DFT results

Sc2CBr2 (space group #166); HSE06; calculated direct gap Eg^dir 2.01 eV
VPbO3Cl (space group #12); HSE06; calculated direct gap Eg^dir 2.78 eV; vs experiment: VPbO3Cl (Pnma): band gap 2.25 eV (powder, diffuse reflectance)
K2C2 (space group #71); r2SCAN+rVV10; calculated direct gap Eg^dir 3.40 eV
ZnPb2TeO6 (space group #225); HSE06; calculated direct gap Eg^dir 3.22 eV
UO2Br2 (space group #64); HSE06; calculated direct gap Eg^dir 3.43 eV
double perovskite TaScBa2O6; HSE06; calculated direct gap Eg^dir 4.68 eV; vs experiment: band gap 4.66 eV (powder, diffuse reflectance)
Mo2AcRbO8 (space group #87); HSE06; calculated direct gap Eg^dir 5.20 eV
ZnInGaS4 (space group I-4); HSE06; calculated direct gap Eg^dir 3.09 eV
TlAlTe2 (space group I4/mcm); HSE06; calculated direct gap Eg^dir 1.01 eV
AuAgS2 (space group #12); HSE06; calculated direct gap Eg^dir 1.64 eV; bandgap calculated with spin–orbit coupling (SOC) 0.70 eV
PbF4 (space group #139); HSE06; calculated direct gap Eg^dir 4.33 eV
SnLi2Te3 (space group #12); HSE06; calculated direct gap Eg^dir 0.43 eV
ThOSe (space group #129); HSE06; calculated direct gap Eg^dir 1.61 eV; vs experiment: band gap 1.65 eV (single crystal, single-crystal optical absorption)
ZrCaCsF7 (space group #63); HSE06; calculated direct gap Eg^dir 8.41 eV
InBiGeO6 (space group #149); HSE06; calculated direct gap Eg^dir 2.24 eV
ZnCdHg2S4 (space group #115); HSE06; calculated direct gap Eg^dir 1.01 eV
TbLiCl4 (space group #88); r2SCAN+rVV10 (remark: 4f levels left out); calculated direct gap Eg^dir 5.18 eV
Li2PdO3 (space group C2/m); HSE06; calculated direct gap Eg^dir 3.40 eV; vs experiment: band gap 2.29 eV (UV-vis diffuse reflectance)
Ga2Ni4Sr6O17 (space group #174); r2SCAN+U; calculated direct gap Eg^dir 1.92 eV
orthorhombic perovskite InLaO3; r²SCAN; calculated direct gap Eg^dir 3.50 eV
BiCa2I (space group #166); HSE06; calculated direct gap Eg^dir 1.69 eV
double perovskite MoMgBa2O6; HSE06; calculated direct gap Eg^dir 3.52 eV; vs experiment: band gap 2.7 eV (powder, diffuse reflectance)
AlScSrBaPo5 (space group #62); HSE06; calculated direct gap Eg^dir 1.17 eV
ThTeF2 (space group #11); HSE06; calculated direct gap Eg^dir 2.43 eV
UGa2O6 (space group #162); HSE06; calculated direct gap Eg^dir 3.30 eV
Zn3K2S4 (space group #115); HSE06; calculated direct gap Eg^dir 2.89 eV; vs experiment: Zn3K2S4 (P2/c): band gap 3.7 eV (powder, diffuse reflectance)
SrO2H2 (space group #62); HSE06; calculated direct gap Eg^dir 6.18 eV